1. CSi<sub>3</sub> [#160]: DFT (LDA) density of electronic states g(E) within roughly 0.2 eV on either side of the Fermi level 0.179 states/eV per atom, avg. Fermi velocity v<sub>F</sub> 6.749 10⁵ m/s
2. NbTaW2 [Cmm2]: PBEsol+SOC density of electronic states g(E) within roughly 0.2 eV on either side of the Fermi level 0.653 states/eV per atom, avg. Fermi velocity v<sub>F</sub> 5.816 10⁵ m/s
3. WC-type ZrTe: WC (remark: doubtful) density of electronic states g(E) within roughly 0.2 eV on either side of the Fermi level 0.170 states/eV per atom
4. ZrHfC2 [P4/mmm]: DFT (LDA) density of electronic states g(E) within roughly 0.2 eV on either side of the Fermi level 0.143 states/eV per atom
5. HfTaC [P3m1]: DFT-PBE density of electronic states g(E) within roughly 0.2 eV on either side of the Fermi level 0.917 states/eV per atom, avg. Fermi velocity v<sub>F</sub> 3.066 10⁵ m/s
6. fluorite-type TiH<sub>2</sub>, under an applied pressure of 2 GPa: DFT-PBEsol density of electronic states g(E) within roughly 0.2 eV on either side of the Fermi level 0.554 states/eV per atom, avg. Fermi velocity v<sub>F</sub> 1.969 10⁵ m/s, free-carrier plasma energy averaged over all directions 2.979 eV, directionally averaged resistivity–mean free path product 10.61 10⁻¹⁶ Ω m²
7. HfIr3 [Pm-3m], +2.4% biaxial strain in the (001) plane, other dimensions held: DFT-PBEsol density of electronic states g(E) within roughly 0.2 eV on either side of the Fermi level 0.728 states/eV per atom, avg. Fermi velocity v<sub>F</sub> 4.798 10⁵ m/s, free-carrier plasma energy averaged over all directions 5.865 eV, bare in-plane plasma frequency ω<sub>p</sub>,ab 5.774 eV, bare c-axis plasma frequency ω<sub>p</sub>,c 6.043 eV, directionally averaged resistivity–mean free path product 8.124 10⁻¹⁶ Ω m²
8. Pd [#225]: WC density of electronic states g(E) within roughly 0.2 eV on either side of the Fermi level 2.115 states/eV per atom, avg. Fermi velocity v<sub>F</sub> 2.956 10⁵ m/s, free-carrier plasma energy averaged over all directions 7.460 eV, directionally averaged resistivity–mean free path product 4.087 10⁻¹⁶ Ω m² [measured: plasma energy 5.46 eV (Drude fit by eye to infrared optical constants)]